First-principles data

Compound & Space group & Case & Theory & Remark & Result & experiment \\
\hline
ScInTeS5 & P1 & - & r2SCAN meta-GGA & - & bulk modulus 18 GPa & - \\
normal spinel magnesium aluminium oxide & - & +1.6% [110] uniaxial strain & DFT (PBEsol) & - & lowest optical phonon at the zone centre (negative if imaginary) 249.7 cm⁻¹; mean lattice thermal conductivity at 300 K 32.05 W/(m K); mean lattice thermal conductivity at 300 K with a single isotope of each element 32.41 W/(m K) & unstrained MgAl2O4 (spinel, Fd-3m): thermal conductivity = 0.15 W/(cm K) (single crystal, 298 K) \\
Ag2ZnSnTe4 & I-4 & +1.5% biaxial strain in the (001) plane & PET-OMat-S (machine-learned potential) & - & volume 33 Å³ per atom & - \\
YSc$_{2}$In$_{3}$N$_{6}$ & P3m1, no. 156 & - & DFT (PBEsol) & - & static permittivity 44 & - \\
SrRu2As2 & I4/mmm & - & PBEsol+SOC & - & density of states within about 0.2 eV of the Fermi level 0.362 states/eV per atom & - \\
TiAu2Cu & P4mm & - & DFT (PBEsol) & - & lowest optical phonon at the zone centre (negative if imaginary) 95.39 cm⁻¹ & - \\
Nb$_{2}$IrCo$_{5}$ & Amm2, no. 38 & - & rMS-RPBEl & - & density of states within about 0.2 eV of the Fermi level 0.779 states/eV per atom & - \\
HfZr$_{4}$Cu & P4/mmm, no. 123 & - & r2SCAN meta-GGA & - & density of states within about 0.2 eV of the Fermi level 1.119 states/eV per atom; Drude plasma energy (mean over directions) 3.846 eV; Drude plasma energy (in the basal plane) 4.173 eV; resistivity times mean free path, ρλ (mean over directions) 11.83 10⁻¹⁶ Ω m²; resistivity times mean free path, ρλ (in the basal plane) 9.796 10⁻¹⁶ Ω m²; resistivity times mean free path, ρλ (along c) 20.22 10⁻¹⁶ Ω m² & - \\
Sn3GeSi2 & Imm2 & - & optB88-vdW & - & energy of formation 0.1 eV per atom & - \\
Ca4Sc6O13 & I-43m & - & DFT (PBEsol) & - & mean electron mass 0.56 electron masses & - \\
CaZn$_{2}$Ga$_{2}$N$_{4}$ & Cm, no. 8 & - & evGW@r²SCAN & - & calculated band gap 2.5 eV & - \\
Ca$_{3}$Zn$_{3}$Bi$_{2}$SbH$_{3}$ & R3, no. 146 & - & HSE06 hybrid DFT & - & calculated band gap 1.3 eV & - \\
InGaS$_{2}$Te & Cc, no. 9 & - & DFT (PBEsol) & - & shear modulus (Hill average) 13.91 GPa; Young's modulus (Hill average) 34.27 GPa; highest zone-centre vibration of the computed cell 361.1 cm⁻¹; energy of mixing from Ga2S2Te and In2S2Te in the I41md structure -0.900 meV/atom; Poisson's ratio (Hill average) 0.232; longitudinal speed of sound in a polycrystal 2.994 km/s & - \\
W$_{4}$Te$_{5}$Se$_{3}$ & Cm, no. 8 & - & rVV10 & doubtful & mean electron mass 0.50 electron masses & - \\
Y2PdAg & Fm-3m & - & DFT (PBEsol) & - & bulk modulus 88 GPa & - \\
Ti5Ru & P4/mmm & - & DFT (PBEsol) & without LO-TO splitting & top optical phonon 310 cm⁻¹ & - \\
ScMo$_{5}$ & C2/m, no. 12 & - & HSEsol & - & density of states within about 0.2 eV of the Fermi level 0.535 states/eV per atom & - \\
Ga3AlNAs3 & Pm & - & DFT (PBEsol) & - & volume 19 Å³ per atom & - \\
Sc2MoZn & P4/mmm & - & MACE-MPA-0 (machine-learned potential) & without LO-TO splitting & top optical phonon 210 cm⁻¹ & - \\
TiTaMoAl & Pmmm, no. 47 & - & PET-MAD-S 1.6 (machine-learned potential) & - & lowest optical phonon at the zone centre (negative if imaginary) 129.3 cm⁻¹ & - \\
Hg$_{3}$GeO$_{4}$ & P1, no. 1 & - & rVV10 & - & energy of formation -0.8 eV per atom & - \\
W$_{2}$OF$_{8}$ & C2/m, no. 12 & - & HISS & - & calculated band gap 1.6 eV & - \\
Y$_{4}$Rh$_{3}$Pd & P4/mmm, no. 123 & - & r2SCAN meta-GGA & - & resistivity from phonons at 300 K (in the basal plane) 10.07 μΩ cm; resistivity from phonons at 300 K (along c) 7.626 μΩ cm; electron-phonon coupling constant λ 0.159; electrons' mean free path at 300 K 17.89 nm & - \\
In2S3 & R-3c & -3% biaxial strain in the (11-20) plane, other dimensions held & DFT (PBEsol) & without LO-TO splitting & top optical phonon 373 cm⁻¹ & unstrained In2S3 (beta, I41/amd): highest zone-centre phonon = 368 cm⁻¹ (300 K, Raman) \\